First-principles data

rhombohedral Rb2BaMo2O8 (rubidium barium molybdenum oxide) (No. 166) by G₀W₀@r2SCAN -> theoretical G0W0 band gap 7.32 eV; vs lab value: optical gap 4.4 eV (UV/Vis-NIR absorption edge)
K2CuCl3 (Pnma) by r2SCAN+rVV10 -> self-trapping energy EST of a hole 0.42 eV, position of the hole polaron level relative to the valence band edge 1.00 eV
rhombohedral VCo3Cu intermetallic (No. 166) by r2SCAN -> theoretical bandgap energy 0.0 eV
cubic BiInSn6Te8 (bismuth indium tin telluride) (No. 225) by r2SCAN -> cell volume per atom 33 Å^3/atom
orthorhombic SiS2 (No. 72) by QSGW with the vertex -> vertex-corrected QSGW band gap 5.01 eV, minimum vertical gap Eg,dir at the vertex-corrected QSGW level 5.43 eV
rhombohedral La2PS (No. 166) by r2SCAN -> mass density 5.29 g cm⁻³, energy relative to competing phases -4 meV per atom, atomization energy per atom 5.74 eV/atom, DOS at the Fermi level 0.37 per eV per atom
tetragonal Sr3MnTi4O12 (strontium manganese titanium oxide) (No. 137) by r2SCAN+U (remark: the magnetic order is undecided) -> maximum local magnetic moment 4.35 μB, saturation magnetisation μ_0M_s 0.25 T, energy of the lowest non-ferromagnetic order relative to the ferromagnetic state 0.0 meV per magnetic atom
tetragonal MgMo5Zn4Al10 intermetallic (No. 87) by r2SCAN -> mass density 5.80 g cm⁻³, energy relative to competing phases 30 meV per atom, atomization energy per atom 3.86 eV/atom, DOS at the Fermi level 0.07 per eV per atom
orthorhombic ordered Ga0.5Al1.5O3 (No. 33) by r2SCAN -> magnetization M 0.0 μB/atom
tetragonal TaNb2O6 (tantalum niobium oxide) (No. 136) by PBEsol -> cell volume per atom 12 Å^3/atom
triclinic Sb3AsS4Br3Cl (No. 1) by HSE06 -> theoretical lowest direct bandgap 2.57 eV, theoretical band gap with SOC 2.31 eV
rhombohedral In2TeSe2 (No. 166) by HSE06+D3 -> theoretical bandgap energy 0.0 eV